Compound & Space group & Case & Functional & Remark & Calculated E$_{gap}$ [eV] & experimental value \\
\hline
Ga2Te5 & I4/m & - & TASK & - & 1.72 & Ga2Te5 (I4/m): smallest direct gap = 1.36 eV (film, optical absorption corrected for scattering) \\
hexagonal ScIr$_3$B$_2$ & P6/mmm & - & r2SCAN & - & 0.00 & - \\
orthorhombic Al$_2$NP & Pmn2$_1$ & - & GW (G₀W₀@r²SCAN) & - & 1.50 & - \\
hexagonal Hf$_3$In$_3$Al$_2$ & P$\bar{6}$2m & - & LDA (VWN) & - & 0.00 & - \\
orthorhombic HfTiZr$_2$N & Pmmm & - & optB86b-vdW & - & 0.00 & - \\
tetragonal Ag$_2$HgGeTe$_4$ & I$\bar{4}$2m & - & TASK & doubtful: so small a gap may close between the k-points & 0.04 & - \\
BN & P-6m2 & - & HSE06 & - & 5.68 & optical gap = 6.04 eV (deep-UV cryogenic micro-photoluminescence of the exciton) \\
calcium ferrite-type CaAl$_2$O$_4$ & - & - & DD-r²SCANH & - & 8.43 & - \\
Ag2CdHfSe2Te2 & Fmm2 & - & DD-PBE0 & - & 1.43 & - \\
tetragonal ordered Mg$_{0.8}$Hg$_{0.2}$O & I4/m & - & r2SCAN & - & 1.31 & - \\
rhombohedral strontium zinc oxide & R$\bar{3}$m & - & HSE06 & - & 3.84 & SrZnO2 (Pnma): band gap = 3.95 eV (nanostructure, optical absorption edge) \\
tetragonal MgInAlSe$_4$ & I$\bar{4}$ & under biaxial strain of +0.5% in the (110) plane & r2SCAN & - & 2.35 & - \\
rhombohedral magnesium sulfide & R3m & - & r2SCAN & - & 4.15 & - \\
Heusler VRu$_2$Si & - & pressurized to 7.5 GPa & r2SCAN & not the ground state & 0.00 & - \\
HfVSi & P4/nmm & - & HSE12 & - & 0.00 & - \\
KLi2AcAs2 & C2/m & - & r2SCAN & - & 1.37 & - \\